DFT results

With DFT-LDA, we obtain for WSi (P2_13) a mean atomic volume of 14.1 Å³/atom.
With AM05, we obtain for Ti4PdPt3Ge4 (P-43m) a mean atomic volume of 17.1 Å³/atom.
Calculations on GaSe (C2/m) with PET-MAD-S 1.6+D3(BJ) (machine-learned potential) yield a mean atomic volume of 24.6 Å³/atom. Measurements on GaSe (P63/mmc) find a volume of 24.13 Å³/atom (diffraction).
Calculations on In2CdF4 (I4/mmm) with r2SCAN+rVV10 yield a mean atomic volume of 16.2 Å³/atom.
Calculations on SrCa3Ge4 (Cm) (-2% uniaxial strain along [100]) with DFT (PBEsol) yield a mean atomic volume of 24.7 Å³/atom.
With revPBE0, we obtain for Hf2SnVO8 (Cmm2) a mean atomic volume of 11.8 Å³/atom.
With r2SCAN meta-GGA, we obtain for Sn2S3Se (Ima2) (-1% biaxial strain in the (001) plane) a mean atomic volume of 24.2 Å³/atom.
With DFT (PBEsol), we obtain for CaPdAg (Imma) a mean atomic volume of 19.6 Å³/atom.